Calculated properties

Formula & Space group & Case & measured & Functional & Remark & Result \\
\hline
alpha-elemental chromium & - & - & a = 2.884 Å (293 K) & OFR2 & - & cell length a 2.863 Å \\
Mo3O8Zn2 & P6_3mc & lattice parameters and atomic positions from r2SCAN+U & smallest direct gap 1.9 eV (single crystal, photoelectrochemical photocurrent spectrum) & HISS & - & calculated smallest direct gap 3.50 eV \\
cubic rubidium tetrahydridoborate & F-43m & - & - & vdW-DF-cx & - & cell length a 6.921 Å \\
Ag5IO6 & R-3c & - & band gap 1.4 eV (optical) & BLYP & - & calculated smallest direct gap 0.15 eV \\
NaB3O5 (sodium triborate) & P2_1/c & - & - & vdW-DF2 & - & cell length a 9.052 Å; b-axis length 11.212 Å; cell parameter along the c axis 12.210 Å; interaxial angle β 90.36 deg \\
Ba4Cl2Ge3S9 & P6_3 & structure from r2SCAN with the rVV10 vdW correction & band gap 2.91 eV (hexagonal) & an optimally tuned hybrid with spin-orbit coupling & - & calculated smallest direct gap 4.66 eV \\
pyrochlore ytterbium dititanate & - & - & - & DFT-PBE & - & net magnetization 0.2 μB/atom \\
T′-neodymium copper oxide & I4/mmm & - & - & rVV10 & the same as without the splitting, since it is a metal in rVV10 & highest Γ-point phonon frequency including LO-TO splitting 493 cm^-1 \\
C15 Co2Hf & Fd-3m & - & formation enthalpy -118.2 kJ/mol, or -0.4084 eV/atom (298 K, direct synthesis calorimetry) & vdW-DF-cx & - & enthalpy of formation -0.4 eV atom⁻¹ \\
marcasite-type ruthenium diantimonide & - & - & smallest direct gap 0.79 eV (orthorhombic marcasite-type, single crystal, along c, infrared reflectivity) & r2SCAN0 & - & calculated smallest direct gap 1.69 eV \\
zinc-blende mercury(II) selenide & - & - & highest zone-centre phonon 132 cm⁻¹ (far-infrared reflectivity) & DFT-PBEsol & without LO-TO splitting & ω_max(Γ) 124 cm^-1 \\
3R-zirconium(II) chloride & R3m & - & a = 3.382, c = 19.378 Å (3-layer polytype, single crystal, single-crystal X-ray diffraction) & DFT-PBE & - & cell length a 3.413 Å; cell parameter along the c axis 22.530 Å \\
WAl4 & Cm & - & - & DFT-PBE & - & enthalpy of formation -0.1 eV atom⁻¹ \\
Ag2MoO4 (silver orthomolybdate) & Fd-3m & - & optical gap 3.38 eV (the highest of five samples, the lowest being 3.30 eV, at an unstated temperature, by diffuse reflectance, on a powder) & r2SCAN0 & - & calculated bandgap 4.7 eV \\
CdSb-type zinc monoantimonide & - & - & longitudinal speed of sound 3.91 km/s (at room temperature, from ultrasonic elastic constants) & DFT-r2SCAN & - & speed of sound for longitudinal waves 4.03 km s⁻¹ \\
BaMgF4 (barium magnesium tetrafluoride) & Cmc2_1 & - & a = 4.129, b = 14.513, c = 5.818 Å (295 K, powder X-ray diffraction, on the paper's own axes) & vdW-DF-cx & - & cell length a 4.130 Å; b-axis length 14.571 Å; cell parameter along the c axis 5.831 Å \\
ZrCl4 (zirconium chloride) & P2/c & - & - & MS2 & - & calculated smallest direct gap 4.14 eV \\
CsIO3 (caesium iodate) & R3m & - & CsIO3 (phase not stated): formation enthalpy -526.3 kJ/mol (298 K) & PBE0 & - & enthalpy of formation -0.9 eV atom⁻¹ \\
pyrite-type NiSe2 & Pa-3 & - & - & OFR2 & - & net magnetization 0.0 μB/atom \\
monoclinic double perovskite NbO6Sr2Yb & - & - & a = 5.79, b = 5.817 Å (295 K, neutron powder diffraction, on the paper's own axes) & HSE06+D3 & - & cell length a 5.724 Å; b-axis length 5.782 Å; cell parameter along the c axis 9.915 Å; interaxial angle β 125.07 deg \\
CeK2O8P2 & I4_1/amd & - & a = 7.032, c = 16.68 Å (diffraction) & RPBE & - & cell length a 7.002 Å; cell parameter along the c axis 18.133 Å \\
Ag11KO16V4 & Pbca & - & - & RPBE & it relaxed far from the starting structure & atomic volume 20 Å³ per atom \\
LiZnP (lithium zinc phosphide) & F-43m & - & - & r2SCAN+rVV10 & - & energy required to separate the solid into free neutral atoms 2.93 eV atom⁻¹ \\
CoSb3 & Im-3 & - & bulk modulus 81 GPa (skutterudite) & PBEsol, Reuss's bound at 300 K, on the crystal relaxed again in that & - & incompressibility 93 GPa \\
danburite (B2CaO8Si2) & - & - & - & PBE0 & - & calculated smallest direct gap 8.41 eV \\
layered LiVO2 & R-3m & - & - & DFT-HSE06 & - & enthalpy of formation -2.6 eV atom⁻¹ \\
Bi2Mo2O9 & P2_1/c & - & - & DFT-PBE & of the electrons alone, at long wavelengths & refractive index (RI) 2.28; linear birefringence 0.0420 \\
orthoferrite samarium ferrite & - & - & a = 5.599 Å (301 K, synchrotron powder XRD, on the paper's own axes) & HSE06+D3 & - & cell length a 5.576 Å; b-axis length 7.640 Å; cell parameter along the c axis 5.336 Å \\
thenardite-type disilver sulfate & - & - & - & DFT-HSE06 & - & calculated smallest direct gap 3.30 eV \\
AuTeI & P21/c & - & - & LAK & - & enthalpy of formation -0.2 eV atom⁻¹ \\
Hg3Se2Br2 & C2/m & - & a = 17.529, b = 9.408, c = 9.775 Å (on the paper's own axes) & OFR2 & - & cell length a 17.513 Å; b-axis length 9.329 Å; cell parameter along the c axis 9.896 Å; interaxial angle β 90.68 deg \\
scheelite-type sodium metaperiodate & - & - & static permittivity 6.3 (scheelite structure, polycrystal, 298 K) & HSEsol & - & static relative permittivity 8 \\